First-principles data

Within DFT-r2SCAN, V₆AuSi (Pm3̄) is found to have a cell volume per atom of 13.6 Å^3/atom.

C₂H₈I₂N₄S₂ (C2/c) was studied in r²SCAN+rVV10, where its cell volume per atom equals 13.9 Å^3/atom. Experimentally, C2H8I2N4S2 (C2/c) has a volume of 14.51 Å³/atom (diffraction).

KHSe₃ (P1̄) was studied in r²SCAN+rVV10, where its cell volume per atom equals 26.6 Å^3/atom.

HfRhIrCu (Pmmm) was studied in DFT-r2SCAN, where its cell volume per atom equals 14.7 Å^3/atom.

ScPd6Ga2 (C2/m) was studied in DFT-r2SCAN, where its cell volume per atom equals 15.3 Å^3/atom.

Within DFT-r2SCAN, VNi₅Zn₄ (P4/mmm) is found to have a cell volume per atom of 11.6 Å^3/atom.

Ba3HfP3 (P21/c) was studied in r²SCAN+rVV10, where its cell volume per atom equals 32.2 Å^3/atom.

Within r²SCAN+rVV10, Cs₂CaSnCl₆ (Fm3̄m) is found to have a cell volume per atom of 32.6 Å^3/atom.

Within DFT-r2SCAN, TbScGe₂O₇ (C2) is found to have a cell volume per atom of 13.1 Å^3/atom.

Within DFT-r2SCAN, Li₂Cu₃SbO₈ (R3̄) is found to have a cell volume per atom of 10.9 Å^3/atom.

Within DFT-r2SCAN, LaScAgAl (F4̄3m) is found to have a cell volume per atom of 24.2 Å^3/atom.

USbS₄ (P2/m) was studied in r²SCAN+rVV10, where its cell volume per atom equals 26.1 Å^3/atom.

ScAu₈Ga₂ (C2/m) was studied in DFT-r2SCAN, where its cell volume per atom equals 18.1 Å^3/atom.

Rb₂Se₃ (Cmc2₁) was studied in r²SCAN+rVV10, where its cell volume per atom equals 33.0 Å^3/atom. In the lab, it shows a volume of 34.02 Å³/atom (diffraction).

Within r²SCAN+rVV10, RbBeCl₃ (C2/m) is found to have a cell volume per atom of 24.9 Å^3/atom.

Hf₄ZrZn₅ (P4/mmm) was studied in DFT-r2SCAN, where its cell volume per atom equals 17.8 Å^3/atom.